chalcostibite copper antimony disulfide, after r2SCAN+rVV10 structural relaxation
functional: HSE06
calculated least direct gap: 1.68 eV
experiment: smallest direct gap 1.41 eV (orthorhombic chalcostibite, powder, UV-VIS-NIR diffuse reflectance)

cadmoselite (cadmium selenide), after r2SCAN+rVV10 structural relaxation
functional: B3LYP
calculated least direct gap: 1.77 eV
experiment: band gap 1.74 eV (α, 298 K)

monoclinic LuCd4O(BO3)3 (Cm), at the r2SCAN geometry
functional: an optimally tuned hybrid with spin-orbit coupling
calculated least direct gap: 4.80 eV

cubic calcium zirconium oxide
functional: RPBE
calculated least direct gap: 3.67 eV

pyrite-type nickel disulfide (Pa-3), at the r2SCAN geometry
functional: r2SCANh
calculated least direct gap: 2.13 eV

rock-salt calcium telluride, after r2SCAN+rVV10 structural relaxation
functional: HSE06
calculated least direct gap: 3.51 eV

hexagonal lutetium manganite (P63cm)
functional: HSE06
calculated least direct gap: 2.68 eV
experiment: LuMnO3 (P63cm): smallest direct gap 1.5 eV (film, direct Tauc plot)

orthorhombic CsSmCdSe3 (Cmcm), after r2SCAN+rVV10 structural relaxation
functional: an optimally tuned hybrid
remark: 4f levels left out
calculated least direct gap: 3.77 eV
experiment: band gap 2.45 eV (single crystal, (001) face)

monoclinic CsBa2SnS4Cl (P21/c), after r2SCAN+rVV10 structural relaxation
functional: B3LYP
calculated least direct gap: 4.07 eV

orthorhombic NaGe3P3 (Pmc21), at the r2SCAN geometry
functional: QSGW with the vertex
calculated least direct gap: 2.35 eV

chalcopyrite CdSnP2 (I-42d)
functional: PBE0
calculated least direct gap: 1.78 eV
experiment: band gap 1.17 eV

tetragonal Cs2Ag2TiS4 (P42/mcm), after r2SCAN+rVV10 structural relaxation
functional: DD-RSH-CAM with spin-orbit coupling
calculated least direct gap: 3.94 eV

tetragonal Zn3P2S8 (P-4n2)
functional: vdW-DF2
calculated least direct gap: 2.03 eV
experiment: band gap 3.12 eV (optical)

K2Sn2S5 (C2/c), on the r2SCAN+rVV10 structure
functional: G0W0 from r2SCAN
calculated least direct gap: 3.00 eV

tetragonal thallium selenoiodide (P4/mnc), after r2SCAN+rVV10 structural relaxation
functional: r2SCAN0
calculated least direct gap: 2.75 eV
experiment: band gap 1.86 eV (tetragonal, direct)

α-cesium chloride (Pm-3m)
functional: AM05
calculated least direct gap: 5.13 eV
experiment: band gap 8.3 eV